Computed values

According to MACE-MPA-0 (machine-learned potential), the lanthanum bismuth aluminum oxide La2BiAlO6 (P4/mmm, No. 123) has a C11 of 249.8 GPa, a C12 of 154.5 GPa, a C13 of 74.66 GPa, a C33 of 278.9 GPa and a C44 of -31.77 GPa. According to DFT (LDA), wurtzite AlSb has a C33 of 119.0 GPa, a C44 of 25.25 GPa, a Poisson's ratio νH in the Hill approximation of 0.265, an empirical Vickers hardness estimate of 4.749 GPa, a polycrystalline P-wave velocity of 4.755 km s⁻¹ and a polycrystalline transverse sound velocity of 2.688 km s⁻¹. In the lab, AlSb (F-43m) shows a Knoop hardness of 4 GPa, a longitudinal speed of sound of 4.91 km/s and a transverse speed of sound of 2.84 km/s. In the lab, AlSb (zincblende, F-43m) shows a Poisson's ratio of 0.33. At the MACE-MPA-0 (machine-learned potential) level, the tungsten zirconium carbide WZrC2 (P3m1, No. 156) shows a volume of 14.0 Å3/atom. At the SevenNet-0 (machine-learned potential) level, Ag2MnV3O8 (R3m) (remark: not the ground state) shows a bulk modulus of 69 GPa. At the r²SCAN+rVV10+SOC level, SnGeSeTe (R3m, No. 160) (remark: doubtful: it includes the strain energy of another functional's geometry) shows a heat of formation of -0.20 eV atom⁻¹. At the SevenNet-l3i5+D3(BJ) (machine-learned potential) level, the gallium oxide Ga2O3 (R3m, No. 160) (in the Al2O3 lattice) (remark: without LO-TO splitting) shows an ω_max(Γ) of 855 cm-1. In experiments on unstrained Ga2O3 (β, C2/m), the highest zone-centre phonon is 772 cm⁻¹ (298 K, Ag(10), highest Raman-active mode). At the PET-OMat-S (machine-learned potential) level, the lanthanum ruthenium copper antimonide La2RuCuSb4 (P-4m2, No. 115) shows a heat of formation of -0.63 eV atom⁻¹. According to DFT (LDA), cubic GaAs (+1.5% strain applied along the [110] axis) (remark: without LO-TO splitting) has an ω_max(Γ) of 273 cm-1. Experiment gives unstrained GaAs (F-43m) a highest zone-centre phonon of 268.2 cm⁻¹ (far-infrared ellipsometry). At the DFT-PBE level, intermetallic Ru2CoNiAl4 (R-3m, No. 166) (remark: doubtful: it includes the strain energy of another functional's geometry) shows a heat of formation of -0.66 eV atom⁻¹. At the DFT (r2SCAN) level, Zn3S2Te (P3m1) shows a computed direct gap Eg,dir of 0.686 eV. According to DFT-PBE, the magnesium gallium antimonide Mg6GaSb (P-6m2, No. 187) has a near-Fermi-level density of states (DOS, window half-width ≈ 0.2 eV) of 0.408 states/eV per atom. According to DFT (LDA), the indium gallium aluminum antimonide InGaAlSb3 (P3m1, No. 156) has a heat of formation of -0.10 eV atom⁻¹. According to GFN1-xTB (tight binding), the tungsten vanadium sulfide W3VS8 (Pmm2, No. 25) (+1.6% strain applied along the [100] axis) has a near-Fermi-level density of states (DOS, window half-width ≈ 0.4 eV) of 0.401 states/eV per atom, a strain energy Es of 2.233 meV atom⁻¹ and a σ (uniaxial, tension positive) of 2.515 GPa. At the DFT-PBE level, Pb4SSeTe2 (Pmm2) (-1.6% biaxial strain in the (010) plane) shows a strain energy Es of 6.609 meV atom⁻¹ and an average in-plane stress (σxx + σyy)/2 (tensile > 0) of -2.194 GPa. At the MACE-MPA-0 (machine-learned potential) level, Al5GaN3P3 (Cm, No. 8) shows a volume of 15.1 Å3/atom. According to PET-OMat-S (machine-learned potential), the magnesium cadmium zinc oxide MgCdZn2O4 (P3m1, No. 156) has a volume of 13.4 Å3/atom. According to PET-MAD-S 1.6 (machine-learned potential), the scandium lead sulfide Sc2PbS4 (Pnma, No. 62) ((001) biaxial strain, ε = -1.2%) has a volume of 21.4 Å3/atom. In the lab, unstrained Sc2PbS4 (Pnma) shows a volume of 21.40 Å³/atom (diffraction). According to DFT (LDA), ordered MgS0.5Se0.5 (P3m1, No. 156) has a C33 of 69.22 GPa, a C44 of 15.38 GPa, a Poisson's ratio νH in the Hill approximation of 0.368, a polycrystalline P-wave velocity of 5.217 km s⁻¹, a polycrystalline transverse sound velocity of 2.385 km s⁻¹ and an elastic-constant Debye temperature TD of 277.1 K. At the DFT-PBE level, K2LiVS4 (Fddd) shows a computed VBM–CBM gap of 1.55 eV. According to MACE-MPA-0 (machine-learned potential), intermetallic TiAl (P-6m2, No. 187) ((0001) biaxial strain, ε = -2%) has a lowest optical phonon frequency at Γ (imaginary shown as negative) of 158.2 cm-1. At the PBE+U level, the barium yttrium chromium oxide BaYCr2O6 (P-1, No. 2) shows a magnetization M of 0.50 μ_B/atom. According to PET-MAD-S 1.6 (machine-learned potential), InAsF4 (Cmmm) has a lowest optical phonon frequency at Γ (imaginary shown as negative) of -318.1 cm-1. At the PBEsol+D3(BJ) level, the strontium gallium arsenide SrGa2As2 (P21/c, No. 14) ((001) biaxial strain, ε = -3%) shows an average electron effective mass of 0.28 m₀. At the HSE06@PBE level, cubic perovskite SnPbO3 (in the CaSnO3 lattice) shows a computed VBM–CBM gap of 3.15 eV. In the lab, unstrained SnPbO3 (Fd-3m) shows a band gap of 2.8 eV (powder, UV-vis diffuse reflectance).